Ga2TeSe, neutral Se-on-Te antisite in a sheet, 36-atom cell by PBEsol (remark: doubtful) → electron affinity 4.46 eV
alpha-GeSe (Pnma), sheet, 2 layers by PBE0@PBE → electron affinity 3.12 eV [measured: GeSe (Pnma): electron affinity 4.27 eV (ionisation energy less the band gap)]
SnSi5 (I-4m2, #119), (100) surface, 7.9 Å thick hydrogen-passivated film by LDA → electron affinity 3.76 eV
wurtzite SiC, (10-10) surface, 13.3 Å thick hydrogen-passivated film by r2SCAN → electron affinity 2.14 eV
Sb2S2BrI (Pmn2_1, #31), 2D sheet, 2 monolayers by PBEsol+D3 → electron affinity 4.11 eV
InBr3 (C2/m, #12), 2D sheet, 2 monolayers by PBEsol+D3 → electron affinity 4.58 eV
Zn3SO2 (Cmc2_1, #36), (110) surface, thickness t = 5.1 Å by r2SCAN → electron affinity 4.05 eV
GaInSe2 (P3m1, #156), 2D sheet, 4 monolayers by PBE+D3 → electron affinity 4.76 eV
Y2GeI2 (R-3m, #166), 2D sheet, 2 monolayers by LDA → electron affinity 4.67 eV
thortveitite-type Lu2Si2O7, (110) surface, thickness t = 16.0 Å by BLYP → electron affinity 2.10 eV
SiGe3 (Imm2, #44), (010) surface, 13.1 Å thick hydrogen-passivated film by optB86b-vdW → electron affinity 4.11 eV
SnGeSeTe (R3m, #160), (11-20) surface, thickness t = 8.4 Å by PBE → electron affinity 3.97 eV
HgGeSb2 (R3m, #160), (11-20) surface, thickness t = 4.5 Å by PBEsol → electron affinity 4.41 eV
Sn4Se3S5 (Cm, #8), 2D sheet, layer number N = 1 by HSE06 (remark: doubtful) → electron affinity 5.13 eV
Li4NH (I4_1/a, #88), (110) surface, thickness t = 3.4 Å by r2SCAN → electron affinity 1.25 eV
Sn2SSe3 (P2_1/m, #11), 2D sheet, 2 monolayers by PBE0@PBE → electron affinity 4.71 eV
AlGaO3 (R3m, #160), (11-20) surface, thickness t = 10.8 Å by TPSS → electron affinity 4.32 eV
monoclinic HfO2 (P21/c), (001) surface, 7.9 Å film by PBE (remark: doubtful: the cells may differ in a second way, such as a distortion that only some of them made, so their differences needn't come from the stated change) → electron affinity 2.80 eV [measured: HfO2 (phase not stated): electron affinity 2.7 eV]
Pb4SnS5 (Immm), (010) surface, 11.6 Å film by LDA → electron affinity 3.59 eV
BiSbTe3 (R3m, #160), 2D sheet, layer number N = 1 by HSE06@PBE (remark: doubtful) → electron affinity 3.99 eV
GeSiN2O (P2_1, #4), (100) surface, thickness t = 9.6 Å by PBEsol → electron affinity 3.90 eV
SnSeS, 2D sheet by HSE06@PBE (remark: doubtful) → electron affinity 5.00 eV
Si3C2Ge (Imm2, #44), (100) surface, thickness t = 8.1 Å by r2SCAN → electron affinity 4.96 eV
WSSe, neutral S-on-Se antisite in a sheet, 36-atom cell by HSEsol (remark: doubtful) → electron affinity 3.83 eV
TlLuPI, 2D sheet by TPSS (remark: doubtful) → electron affinity 3.09 eV
t-ZrO2, (100) surface, thickness t = 5.4 Å by PBEsol → electron affinity 2.17 eV [measured: ZrO2 (phase not stated): electron affinity 2.5 eV]
TiO2 (Pnma, #62), (001) surface, thickness t = 13.6 Å by WC → electron affinity 3.89 eV [measured: TiO2 (rutile, P42/mnm): electron affinity 4 eV]
InZnScO4 (R3m, #160), (11-20) surface, thickness t = 5.2 Å by PBEsol → electron affinity 3.65 eV
BeSiCS, sheet by PBE (remark: doubtful) → electron affinity 4.43 eV
CrSiTe3 (R-3, #148), 2D sheet, 2 monolayers by WC → electron affinity 4.55 eV
ε-InSe (P-6m2, #187), 2D sheet, 2 monolayers by vdW-DF2 → electron affinity 4.77 eV [measured: InSe (layered, R3m): electron affinity 4.45 eV (few layers)]
Al2PAs (R3m, #160), (11-20) surface, thickness t = 7.9 Å by HSEsol → electron affinity 4.19 eV